Calculations on 1T-platinum diselenide (under biaxial strain of -2% in the (0001) plane) with DFT (LDA) yield an electronic DOS in a window of about ±0.2 eV centered on the Fermi energy of 0.256 states/eV per atom and a mean carrier speed at the Fermi energy of 4.613 10⁵ m/s.

With DFT-PBE, we obtain for SnSi3CGe3 (Cm) (+1.5% axial strain along [010] at fixed cross-section) an E(ε) − E(0) of 1.963 meV per atom and a uniaxial tensile stress (negative in compression) of 2.152 GPa.

With DFT-PBE, we obtain for Sr3Ti2ZrO9 (P4/mmm) (pressurized to 8 GPa) a computed minimum direct band gap of 2.110 eV.

With MS2, we obtain for InN (F-43m) a mean atomic volume of 15.5 Å^3/atom. Measurements on InN (P63mc) find a volume of 15.39 Å³/atom (diffraction).